formula, space group, case, theory, remark, average volume per atom [Å^3/atom], experimental value
titanium(IV) selenide, "P2₁/c, #14", -, MS0, -, 21, TiSe2 (P-3m1): volume 21.60 Å³/atom (diffraction)
RhNiZn2, Fm-3m, -, r²SCAN, -, 12, -
AgS, "C2/m, #12", -, AM05, -, 19, -
Al₂GeNi₂, "P3̄m1, #164", -, r²SCAN, -, 14, -
AgNiSi₆Sr₂, "Amm2, #38", -, PBEsol, -, 18, -
Ba₆CaSr₂Zn₃, "Cmm2, #35", -, r²SCAN, -, 45, -
Ge₄HfN₈Si, "R3m, #160", -, PET-OMat-S (machine-learned potential), -, 11, -
trisilver phosphate, "I4̄2m, #121", -, LDA, -, 13, Ag3PO4 (P-43n): volume 13.68 Å³/atom (diffraction)
Be2Pb3S3Se2, R-3m, -, PET-MAD-S 1.6 (machine-learned potential), -, 21, -
Ca2Rh3Li, R-3m, -, PET-OMat-S (machine-learned potential), -, 18, -
C₅CrSi₃Ti, "P3m1, #156", -1% biaxial strain parallel to (0001), HSE06, -, 11, -
Ag₂O₆PV, "C2/m, #12", +1% biaxial strain parallel to (010), r²SCAN, -, 12, unstrained Ag2O6PV (C2/m): volume 12.33 Å³/atom (diffraction)
Cs2PbCl2I2, I4/mmm, -, PBEsol, -, 43, -
boron monosulfide, "R3m, #160", -, LDA, -, 13, -
ZrPtIn, P63/mmc, -, MS0, -, 19, -
tricalcium divanadate, "C2/m, #12", -, HSE06, -, 13, -
K2CaMg2Te4, C2/m, -, LDA, -, 32, -
BaPbO3, R3m, -, HSE06, -, 16, BaPbO3 (C2/m): volume 15.47 Å³/atom (diffraction)
CuNiRh, "P3m1, #156", -, MACE-MPA-0 (machine-learned potential), -, 13, -
ramsdellite titanium(IV) oxide, -, +1.2% biaxial strain parallel to (100), r²SCAN, -, 12, unstrained TiO2 (Pnma): volume 11.43 Å³/atom (diffraction)
Br₂CdCl₂K₂, "C2/m, #12", -1.5% biaxial strain parallel to (001), r²SCAN, -, 30, -
hexagonal cadmium(II) selenide, -, -0.5% biaxial strain parallel to (101̄0), PBEsol, -, 28, unstrained CdSe (P63mc): volume 28.05 Å³/atom (diffraction)
ordered Sr₀.₅Ca₀.₅Sb₂, "P1̄, #2", +1% biaxial strain parallel to (001), mBEEF, -, 31, -
rhombohedral bismuth iron oxide, "R3c, #161", +1% biaxial strain parallel to (101̄0), PET-OMat-S (machine-learned potential), -, 13, "unstrained BiFeO3 (R3c): volume 12.46 Å³/atom (298 K, diffraction)"
At₂Cd, "P4₂/nmc, #137", -, PET-MAD-S 1.6+D3(BJ) (machine-learned potential), -, 43, -
CaN₆, "Fddd, #70", -, optPBE-vdW, -, 14, -
AgO₄PSr, "Cmcm, #63", -, Hartree-Fock, -, 15, -
GeNiPd, "P4/nmm, #129", -0.5% [001] uniaxial strain, SevenNet-l3i5 (machine-learned potential), -, 14, -
CO2, Pa-3, -, r2SCAN+D3(BJ), doubtful: two programs disagree under rVV10, 14, "volume 14.82 Å³/atom (150 K, diffraction)"
BCuHg₂S₄, "I4̄, #82", -0.75% [100] uniaxial strain, PBEsol, -, 19, -
Bi₄Ga₄InP, "R3m, #160", -, WC, -, 31, -
ordered In₀.₈Al₀.₂As₀.₈Sb₀.₂, "R3m, #160", -, PET-OMat-S (machine-learned potential), -, 30, -